Calculated properties

RbPtO6Cl (P312), ε = +1% along [0001], all other strain components zero
functional: SevenNet-0 (machine-learned potential)
energy relative to the unstrained cell: 0.299 meV/atom
uniaxial stress, positive in tension: 0.625 GPa

ordered GaAs0.5Sb0.5 (Pmm2)
functional: r²SCAN
remark: without LO-TO splitting
highest zone-center phonon frequency: 258 cm⁻¹

MnRh2Ti (Fm-3m), at the lattice parameters of MnRh2Ga
functional: optB86b-vdW
net magnetic moment: 1.19 μB per atom

Sc6Ir3NiPd2 (Cmmm)
functional: PET-OMat-S (machine-learned potential)
volume: 17.2 Å³ per atom

Ga2Al2P3Sb (Amm2), on the lattice of Ga2Al2As3Sb
functional: MVS
calculated band gap: 0.93 eV

Ti2Cu2InGa (P-6m2)
functional: PET-OMAD-S (machine-learned potential)
volume: 15.1 Å³ per atom

Ta2WAl (P4/mmm)
functional: r²SCAN
density of states within about 0.2 eV of the Fermi level: 0.497 states/eV per atom
mean Fermi velocity: 3.868 10⁵ m/s
Drude plasma energy (mean over directions): 3.582 eV
Drude plasma energy (in the basal plane): 3.969 eV
Drude plasma energy (along c): 2.644 eV
resistivity times mean free path, ρλ (mean over directions): 17.97 10⁻¹⁶ Ω m²

rhombohedral LaGaO3 (R-3c), +3.6% uniaxial strain along [1-100]
functional: r2SCAN+D3(BJ)
volume: 11.9 Å³ per atom
lab value: unstrained LaGaO3 (R-3c): volume = 11.91 Å³/atom (diffraction)